DFT results

evGW0 from PBE predicts that Ag2MgI4 (I-42m) has a least direct gap by evGW0 of 4.10 eV.

DD-r²SCANH with spin-orbit coupling gives Ag2GeS3 (Cmc21) an excess of the least direct gap over the band gap by DD-r2SCANH of 0.16 eV.

DFT-r2SCAN gives chalcopyrite CuAlSe2 (I-42d) a magnetic moment of 0.0 μB/atom.

r²SCAN+rVV10 predicts that Ca2PI (R-3m) has a volume of 29 Å³/atom. In experiments on Ca2PI (R-3m), the volume is 29.75 Å³/atom (diffraction).